Computed values

We ran DFT (r2SCAN) on W5Al (P4/mmm) and found that its calculated density is 16.70 g/cc, its mean nearest-neighbour (NN) spacing is 2.720 Å, its a-axis lattice constant is 3.206 Å, its lattice constant c is 9.155 Å and its avg. 1NN shell distance (W site) is 2.852 Å.

We ran DFT (r2SCAN) on potassium bismuth sulfide (R3m, #160) and found that its calculated density is 4.716 g/cc, its mean nearest-neighbour (NN) spacing is 2.936 Å, its a-axis lattice constant is 4.102 Å, its lattice constant c is 22.64 Å and its average of the 6 shortest interatomic distances from the K site is 3.221 Å.

We ran DFT (r2SCAN) on CdPb3Se2STe (Cm) and found that its calculated density is 6.846 g/cc, its mean nearest-neighbour (NN) spacing is 2.703 Å, its a-axis lattice constant is 8.177 Å, its b lattice parameter is 10.21 Å, its lattice constant c is 6.449 Å and its lattice parameter β (conventional cell) is 108.7 degrees.

When Mo2 Nb1 Si6 (C222, #21) is calculated with DFT (r2SCAN), the calculated density is 6.107 g/cc, the mean nearest-neighbour (NN) spacing is 2.544 Å, the a-axis lattice constant is 4.683 Å, the b lattice parameter is 8.054 Å, the lattice constant c is 6.536 Å and the average of the 10 shortest interatomic distances from the Mo site is 2.642 Å.

We ran DFT (r2SCAN) on Si4GeC3 (Cm) and found that its calculated density is 3.558 g/cc, its mean nearest-neighbour (NN) spacing is 1.847 Å, its a-axis lattice constant is 11.15 Å, its b lattice parameter is 3.204 Å, its lattice constant c is 5.872 Å and its lattice parameter β (conventional cell) is 100.6 degrees.

When L12 Pt₃In is calculated with DFT (r2SCAN), the calculated density is 17.97 g/cc, the mean nearest-neighbour (NN) spacing is 2.839 Å, the a-axis lattice constant is 4.014 Å and the average of the 12 shortest interatomic distances from the In site is 2.839 Å. Measurements on it find a density of 18.33 g/cm³ (yixunite) and a = 3.988 Å (diffraction).

We ran DFT (r2SCAN) on hexagonal MnPtGa and found that its calculated density is 11.72 g/cc, its mean nearest-neighbour (NN) spacing is 2.597 Å, its a-axis lattice constant is 4.319 Å, its lattice constant c is 5.611 Å and its average of the 14 shortest interatomic distances from the Mn site is 2.853 Å. Experiment gives it a = 4.331, c = 5.574 Å (300 K, neutron powder diffraction).

We ran DFT (r2SCAN) on PtRhCuAl3 (I4/mmm) and found that its calculated density is 9.046 g/cc, its mean nearest-neighbour (NN) spacing is 2.582 Å, its a-axis lattice constant is 4.270 Å, its lattice constant c is 17.82 Å, its average nearest-neighbor distance around Rh (CN = 8) is 2.610 Å and its average nearest-neighbor distance around Pt (CN = 8) is 2.610 Å.

When Ag4 In3 Sn1 (P6̄m2, #187) is calculated with DFT (r2SCAN), the calculated density is 8.642 g/cc, the mean nearest-neighbour (NN) spacing is 2.940 Å, the a-axis lattice constant is 3.216 Å, the lattice constant c is 19.19 Å and the average of the 12 shortest interatomic distances from the Sn site is 3.114 Å.

We ran DFT (r2SCAN) on N4 Nb2 Ru1 Ta1 (P3m1, #156) and found that its calculated density is 10.10 g/cc, its mean nearest-neighbour (NN) spacing is 2.171 Å, its a-axis lattice constant is 2.951 Å, its lattice constant c is 11.42 Å and its average of the 6 shortest interatomic distances from the Ru site is 2.319 Å.

When Al4 Mo1 Ti1 (Amm2, #38) is calculated with DFT (r2SCAN), the calculated density is 4.560 g/cc, the mean nearest-neighbour (NN) spacing is 2.670 Å, the a-axis lattice constant is 3.917 Å, the b lattice parameter is 3.868 Å, the lattice constant c is 12.10 Å and the average of the 12 shortest interatomic distances from the Mo site is 2.800 Å.

We ran DFT (r2SCAN) on Hf4SiP (I422) and found that its calculated density is 11.86 g/cc, its mean nearest-neighbour (NN) spacing is 2.703 Å, its a-axis lattice constant is 6.451 Å, its lattice constant c is 5.199 Å and its average of the 10 shortest interatomic distances from the Si site is 2.724 Å.

We ran r2SCAN+D3(BJ) on Ge1 Sb1 Sc1 Se1 (P3m1, #156) and found that its calculated density is 4.403 g/cc, its mean nearest-neighbour (NN) spacing is 2.619 Å, its a-axis lattice constant is 4.102 Å, its lattice constant c is 8.240 Å and its average of the 4 shortest interatomic distances from the Sc site is 2.595 Å.

When Bi1 Hg4 P2 Rb1 (R3̄m, #166) is calculated with DFT (r2SCAN), the calculated density is 8.331 g/cc, the mean nearest-neighbour (NN) spacing is 2.766 Å, the a-axis lattice constant is 4.427 Å, the lattice constant c is 40.83 Å and the avg. 1NN shell distance (Hg site) is 2.577 Å.

We ran DFT (PBEsol) on defect chalcopyrite CdGa2Se4 (I-4) and found that its calculated density is 5.334 g/cc, its mean nearest-neighbour (NN) spacing is 2.452 Å, its a-axis lattice constant is 5.725 Å, its lattice constant c is 10.78 Å and its average of the 4 shortest interatomic distances from the Cd site is 2.633 Å. Measurements on it find a density of 5.34 g/cm³ (thiogallate type (defect chalcopyrite)) and a = 5.743, c = 10.756 Å (structure refinement).

When Ag1 F6 In1 Rb1 (C2, #5) is calculated with DFT (r2SCAN), the calculated density is 4.051 g/cc, the mean nearest-neighbour (NN) spacing is 2.166 Å, the a-axis lattice constant is 5.984 Å, the b lattice parameter is 9.753 Å, the lattice parameter β (conventional cell) is 92.07 degrees and the average of the 6 shortest interatomic distances from the In site is 2.091 Å.